## rhombohedral lead metastannate (R-3)
HSE06 results
calculated energy band gap: 4.11 eV
lab value: PbSnO3 (Fd-3m): band gap 2.8 eV (powder, UV-vis diffuse reflectance)

## Si: silicon with 3 P added and 4 Si removed, in charge state +1, structure f8c87c
r2SCAN results
energy referenced to the starting point: -2.38 eV

## (0001)-oriented rhombohedral Ru2Os2B3 surface (R3m)
RPBE results
adsorption energy of atomic nitrogen at the GGA-RPBE level: -0.57 eV
adsorption energy of atomic oxygen at the GGA-RPBE level: 0.08 eV
ΔE_N* − ΔE_O* (RPBE): -0.65 eV

## trigonal Ag3RhCl6 (P-31c)
HSE06 results
calculated minimum direct band gap: 3.03 eV

## tetragonal strontium gallium tantalate (I4/m)
r2SCAN results
crystallographic density D_x: 7.07 g/cm^3
energy relative to competing phases: -35 meV per atom
cohesive energy of the solid: 6.19 eV atom⁻¹

## orthorhombic YPt (Cmcm)
r2SCAN results
crystallographic density D_x: 10.65 g/cm^3
energy relative to competing phases: 10 meV per atom
cohesive energy of the solid: 6.24 eV atom⁻¹
DOS(E_F): 0.68 per eV per atom

## hexagonal Gd3Sc3Pd2Pt (P-62m)
r2SCAN results
E_form: -0.72 eV atom⁻¹

## monoclinic KBi2CuS4 (P21/m)
r2SCAN results
calculated energy band gap: 0.76 eV

## LiSrBr2Cl (Pnma)
an estimate of Eu²⁺'s light (r²SCAN+U ΔSCF and a learned potential's force constants, scaled to measurement) results
estimated E_em(Eu²⁺, 5d → 4f): 3.02 eV

## rhombohedral Sr2LaN2 (R-3m)
r²SCAN+rVV10 results
net magnetic moment μ: 0.00 μB/atom

## K3Al2As3 (F-43m)
r²SCAN+rVV10 results
net magnetic moment μ: 0.12 μB/atom

## Na-doped SnS (10^17.5 cm⁻³) grown at 350 °C with an anion share of 1
VASP (PBEsol with hybrid band edges) results
remark: an upper limit
log10(compensating charge concentration [cm^-3]): 12

## (001)-oriented tetragonal LaRhGe surface (P4/nmm)
r2SCAN results
electron work function: 2.21 eV

## L10 FeNi (P4/mmm), H_i center
r2SCAN results
interstitial hydrogen binding energy: -0.15 eV
relaxation volume of one H interstitial: 2.2 Å^3
change in the cell's net magnetic moment due to a single hydrogen interstitial: -0.22 μB
loss of net moment upon insertion of a single hydrogen atom: 0.22 μB

## TiN: the TiN(001) surface with 1 Cl and 2 H added, and 1 N removed, structure 3fb9c3
Our DFT code (PBEsol) results
energy referenced to the starting point: 0.37 eV

## orthorhombic ScMg2 (Cmcm)
r2SCAN results
remark: the magnetic order is undecided
maximum local magnetic moment: 0.32 μB
magnetization: 0.08 T
Fermi-level spin polarization magnitude: 13 %
energetic preference for ferromagnetism over the lowest-lying alternative ordering: 0.0 meV per magnetic atom

## rhombohedral rubidium lead fluoride (R3c), element: F, temperature: 800, vacancies: 0
PET-MAD corrected by r²SCAN, by classical dynamics results
log10 tracer self-diffusion coefficient of fluorine at 800 K with no defects introduced (DFT-corrected force-field MD, value or upper bound): -5.60 cm²/s
base-10 logarithm of the partial ionic conductivity of fluorine at 800 K with no defects introduced (value or upper bound): -0.86 log₁₀ of S/cm
Arrhenius activation energy of fluorine diffusivity in the pristine bulk crystal from MD simulations using a DFT-corrected machine-learning potential: 0.40 eV

## LiMgHf2Sb2 (P-4m2), (001) surface, another cut
PBE results
specific surface energy: 0.62 J m-2

## NiCuAl4 (P4/mmm), interstitial He
r2SCAN results
interstitial helium binding energy: -1.55 eV
relaxation volume of one He interstitial: 5.0 Å^3
change in the cell's net magnetic moment due to a single helium interstitial: 0.00 μB

## 10^18.5 cm⁻³ Ga-doped 4H-SiC from growth at 1800 °C and anion share 1
Our DFT code (r²SCAN) results
log₁₀ of the valence-band hole concentration in cm⁻³: 17.65
acceptor level E_A: 0.183 eV
log10(compensating charge concentration [cm^-3]): 12.24

## Rh4Ga3Ge (Im-3m)
r2SCAN results
crystallographic density D_x: 10.49 g/cm^3
energy relative to competing phases: 88 meV per atom
cohesive energy of the solid: 4.87 eV atom⁻¹
DOS(E_F): 0.75 per eV per atom

## CuI, doped with 10^17.3 cm⁻³ Li, grown at 350 °C with anion share 0.8
VASP (PBEsol with hybrid band edges) results
log₁₀ of the valence-band hole concentration in cm⁻³: 19.21
log10(compensating charge concentration [cm^-3]): 18.07
log₁₀ solid solubility (cm⁻³): 21.44
dopant supersaturation: -0.512 eV

## orthorhombic CsHf3Pd5 (Amm2)
r²SCAN+rVV10 results
E_form: -0.54 eV atom⁻¹

## TaNbMo (Fmm2)
r2SCAN results
crystallographic density D_x: 11.94 g/cm^3
cohesive energy of the solid: 6.74 eV atom⁻¹
DOS(E_F): 0.86 per eV per atom